Task: estimate the DFT-PBEsol result for the (100) face of K2HOBr (No. 11) (12.6 Å thick film).
Answer: conduction band minimum below the vacuum level 1.1 eV

Task: estimate the DFT-HSE06 result for a Hf-on-Mg substitution (Hf_{Mg}) in wurtz-stannite MgCu2SiS4 (site fraction 1/4).
Answer: computed maximum bandgap in the neighbourhood of the Fermi energy 2.191 eV and computed ε(lowest unoccupied) − ε(highest occupied) 0.697 eV
Experimentally, undoped MgCu2SiS4 (Pmn21) has a band gap of 3.2 eV (powder, UV/Vis/NIR diffuse reflectance).

Task: estimate the MVS result for HfAuCuZn (No. 216).
Answer: average DOS within approximately ±0.2 eV of the Fermi level 0.341 states/eV per atom and average Fermi velocity 6.218 10⁵ m/s

Q: What does evGW0@r²SCAN give for a neutral Sb-site vacancy (V_{Sb}) in ScZn2SbO6 (No. 146) (supercell size: 40 atoms)?
A: The computed maximum bandgap in the neighbourhood of the Fermi energy is 2.250 eV.

Task: estimate the DFT-PBEsol result for Cu substituting for Zn in Hf3Pd3Zn2 (P63/mcm) (1 in 8).
Answer: ΔE_sub 0.5 eV

Q: What does SCAN+rVV10 give for a Pb-on-Ga substitution (Pb_{Ga}) (site 2 of 4) in 4H-GaSe (site fraction 1/24) (remark: doubtful)?
A: The net magnetic moment of the simulation cell (spin only) is 0.195 μB and the largest local spin magnetic moment μ_spin is 0.028 μB.

Task: estimate the DFT-PBEsol result for a neutral Co antisite on the Pd site (Co_{Pd}) in FeCoPdNi (No. 99) (supercell size: 32 atoms).
Answer: average DOS within approximately ±0.4 eV of the Fermi level 1.036 states/eV per atom, spin polarization ratio near the Fermi energy -66.26 %, net magnetic moment of the simulation cell (spin only) 46.01 μB and largest local spin magnetic moment μ_spin 2.794 μB

Task: estimate the WC result for the (10-10) face of BaAu6Ge (No. 166) (9.8 Å thick film).
Answer: work function φ 3.6 eV

Q: What does DFT-r2SCAN give for a S-on-Se substitution (S_{Se}) (3-fold site) in a sheet of HfSe3 (site fraction 1/48)?
A: The conduction band minimum below the vacuum level is 4.8 eV.

Task: estimate the DFT-HSE06 result for a Sc-on-Ti substitution (Sc_{Ti}) in Ti4Co7Ge6 (No. 229) (site fraction 1/8) (remark: doubtful: it includes the strain energy of another functional's geometry).
Answer: ΔE_sub -0.9 eV

Task: estimate the DFT-r2SCAN result for F substituting for N in CaRhN (P4/mmm) (1 in 8).
Answer: unit-cell parameter a 3.585 Å, cell parameter along the c axis 3.788 Å, average distance from the dopant site to its 2 nearest neighbors 2.037 Å and lattice volume change on a per-atom basis 0.899 %

Task: estimate the vdW-DF3-opt2 result for a Cd-on-In substitution (Cd_{In}) in ZrRhNiIn (No. 216) (site fraction 1/8) (remark: doubtful: it includes the strain energy of another functional's geometry).
Answer: ΔE_sub 0.5 eV